| Formula | Space group | Case | Functional | Result | experimental value |
|---|---|---|---|---|---|
| Sr₃ZrTiRuO₉ | Amm2, No. 38 | - | PBEsol | magnetization M 0.1 μB per atom | - |
| iron carbide (Fe₃C) | R3̄c, No. 167 | spins parallel | AM05 | electronic density of states near the Fermi level (within about 0.2 eV) 0.845 states/eV per atom; degree of spin polarisation around E_F -42.28 %; largest atomic spin magnetic moment 1.579 Bohr magnetons | - |
| copper cadmium tin selenide (Cu₂CdSnSe₄) | Pmm2, No. 25 | - | r²SCAN | ρ_calc 5.660 g/cm3; mean nearest-neighbor separation 2.453 angstrom | Cu2CdSnSe4 (tetragonal, I-42m): density 5.77 g/cm³ (calculated from lattice parameters, X-ray) |
| URuB₄ | Cmmm, No. 65 | - | r²SCAN | cell volume per atom 10 A^3/atom | - |
| SrScIr₂Ga₂ | P3̄m1, No. 164 | - | vdW-DF2 | formation energy -0.8 eV/atom | - |
| Ba₃La₆Fe₂Co | P3̄1m, No. 162 | - | r²SCAN | ρ_calc 5.397 g/cm3; mean nearest-neighbor separation 3.107 angstrom; lattice constant a 7.180 angstrom; lattice constant c 9.761 angstrom; average of the 6 shortest interatomic distances from the Fe site 2.756 angstrom | - |
| Au4Mg3 | Immm | - | PBEsol | formation energy -0.5 eV/atom | - |
| Pd3In | Pm-3m | +3.6% biaxial strain in the (110) plane | SCAN+rVV10 | cell volume per atom 16 A^3/atom | - |
| Zn₄STe₃ | P3m1, No. 156 | - | r²SCAN | cell volume per atom 26 A^3/atom | - |
| Ni2Co4Al3 | P-3m1 | on the lattice of Ti2Co4Al3 | PBEsol | electronic density of states near the Fermi level (within about 0.2 eV) 1.323 states/eV per atom; degree of spin polarisation around E_F -60.35 %; elastic constant C11 238.4 GPa; elastic constant C12 80.92 GPa; elastic constant C13 48.62 GPa; elastic constant C33 190.3 GPa | - |
| ZrTe | P-6m2 | - | r²SCAN | cell volume per atom 24 A^3/atom | volume 23.63 Å³/atom (diffraction) |
| AcRuCoO₆ | P312, No. 149 | - | r²SCAN | formation energy -1.9 eV/atom | - |